CHGNet 0.3.0 (machine-learned potential) gives SnSi3 (R3m, rhombohedral) (-1.5% [0001] uniaxial strain) a cell volume per atom of 23.9 Å^3/atom.
WC predicts that CuAu-ordered GaAlN2 (remark: doubtful: it includes the strain energy of another functional's geometry) has a relative energy E_rel (reference: R3m structure) of -3.07 meV per atom.
r2SCAN meta-GGA predicts that B2 CoFe (Pm-3m, cubic) has a formation energy of -0.23 eV atom⁻¹.
DFT (PBEsol) gives BaSrTi2O6 (P4mm) (+1.6% uniaxial strain along [110], other dimensions held) an electron band mass of 0.58 m_0.
DFT-LDA gives TaNbBi2 (Imm2, orthorhombic) (remark: without LO-TO splitting) a top zone-centre optical mode of 217 cm⁻¹.
HSE06@PBE predicts that ZnN4H8Br2 (C2/m, monoclinic) (under biaxial strain of +2% in the (001) plane, other dimensions fixed) has a calculated direct gap Eg,dir of 5.722 eV.
Stillinger-Weber (force field) gives CdZn3Te4 (Amm2) a cell volume per atom of 29.7 Å^3/atom.
DFT (PBEsol) predicts that Na3AlCSe (Ima2, orthorhombic) (under biaxial strain of +2% in the (001) plane, other dimensions fixed) has a hole effective mass mh* harmonically averaged over directions of 1.743 m_0, a total energy per atom referenced to zero strain of 2.930 meV per atom and a half-trace of the in-plane stress tensor (compression negative) of 1.283 GPa.
GLLB-SC predicts that monoclinic NaOH (-1.6% [001] uniaxial strain) has a calculated direct gap Eg,dir of 6.929 eV.
PET-OMat-S (machine-learned potential) predicts that Hf2TiSiO8 (I-4m2) has a stiffness matrix element C44 of 57.25 GPa, a Hill-averaged Poisson ratio of 0.336, a polycrystalline longitudinal sound velocity of 6.821 km/s, a shear sound speed (polycrystalline) of 3.394 km/s and a Debye temperature from elastic constants of 500.0 K.
DFT (PBE) gives RuSbS (P21/c) (+1.5% uniaxial strain along [010]) (remark: doubtful) an electron band mass of 0.68 m_0.
rev-vdW-DF2 gives Sn3TiS4Se4 (P-3m1, trigonal) a formation energy of -0.61 eV atom⁻¹.
r2SCAN meta-GGA gives BaAlSi (P-6m2, hexagonal) (-1% biaxial strain parallel to (0001)) a lattice strain Δd/d0 of the (0001) planes of 0.514 %.
HSE06@PBE predicts that W2Mo2S3Se5 (P3m1, trigonal) has a calculated electronic band gap of 1.09 eV.
DFT-LDA predicts that fluorite ThO2 (under biaxial strain of +2% in the (001) plane, other dimensions fixed) (remark: doubtful) has a hole effective mass mh* harmonically averaged over directions of 1.271 m_0.
HSE06@PBE predicts that wurtzite MgSe (P63mc, hexagonal) has a calculated direct gap Eg,dir of 3.576 eV. When MgSe (zincblende, F-43m) is measured, the band gap is 4.0 eV.
PBEsol+SOC gives a 2D slab of TeMoO6 (remark: doubtful) an ionisation energy of 8.01 eV.
vdW-DF-cx gives BiSbTe3 (P2/m, monoclinic) (+3% strain along [010], no Poisson relaxation) (remark: doubtful) a total energy per atom referenced to zero strain of 6.407 meV per atom.
PET-OMat-S (machine-learned potential) predicts that wurtzite GaP (remark: without LO-TO splitting) has a top zone-centre optical mode of 349 cm⁻¹. In the lab, GaP (F-43m) shows a highest zone-centre phonon of 364.2 cm⁻¹ (far-infrared ellipsometry).
MACE-MPA-0 (machine-learned potential) gives Hf2Ti2NbN5 (Cm) (+2% uniaxial strain along [001]) a total energy per atom referenced to zero strain of 4.327 meV per atom and a tension-positive uniaxial stress of 6.285 GPa.
r2SCAN meta-GGA gives Ga6P5As (P3m1) (+6.75% shear strain between [0001] and [1-100]) a lowest zone-center optical phonon frequency (negative if imaginary) of 46.70 cm⁻¹, a direction-averaged optical dielectric constant of 9.560 and a static refractive index n(0) averaged over directions of 3.092.
DFT (PBE) gives SnZnTe2 (P4/mmm, tetragonal) a calculated electronic band gap of 0.00 eV.
r2SCAN meta-GGA predicts that Re2AgZn (P4/mmm, tetragonal) has a formation energy of 0.57 eV atom⁻¹.
rVV10 gives V2SSeTe2 (Cm, monoclinic) a net spin moment of 0.28 μ_B/atom.
rev-vdW-DF2 predicts that CrTaS4 (P-6m2, hexagonal) (+4.5% biaxial strain parallel to (0001)) has a lattice strain Δd/d0 of the (0001) planes of -1.893 %.
DFT-LDA gives ZrTa2Fe (P4/mmm) a density of 12.89 g/cm^3, a nearest-neighbor distance averaged over all atoms of 2.699 angstrom, an a-axis length of 3.022 angstrom, a c-axis length of 7.180 angstrom and a mean distance d_avg of the 12 nearest atoms from the Zr site of 3.012 angstrom.
DFT (PBEsol) gives a 2D slab of Ta3NbS8 an a-axis length of 6.600 angstrom, a nearest-neighbor distance averaged over all atoms of 2.456 angstrom, a thickness excluding van der Waals radii of 3.133 angstrom, a shortest S–neighbor distance in the first coordination shell of 2.452 angstrom and a distance from sulfur to the furthest atom in its first coordination sphere of 2.473 angstrom.
MACE-MPA-0 (machine-learned potential) gives HoCoCd2Ga3 (P-4m2, tetragonal) a K0 of 74 GPa.
DFT-LDA predicts that AuAg3 (Cmmm) has a DOS near EF (about ±0.2 eV) of 0.276 states/eV per atom and a mean carrier speed at the Fermi energy of 12.07 10⁵ m/s.
DFT (PBE) predicts that TaTiPd2Si4 (Pm, monoclinic) (at a pressure of 10 GPa) has an a-axis length of 4.698 angstrom, a unit-cell parameter b of 3.702 angstrom, a c-axis length of 6.586 angstrom, a density of 8.033 g/cm^3, a nearest-neighbor distance averaged over all atoms of 2.456 angstrom and a shortest Pd–neighbor distance in the first coordination shell of 2.444 angstrom.
GW (G₀W₀@PBE) predicts that SiSn (P63mc, hexagonal) has a calculated electronic band gap of 0.58 eV.
DFT (PBEsol) gives SiSe2 (P6222) a cell volume per atom of 31.4 Å^3/atom. As measured, SiSe2 (Ibam) has a volume of 28.25 Å³/atom (diffraction).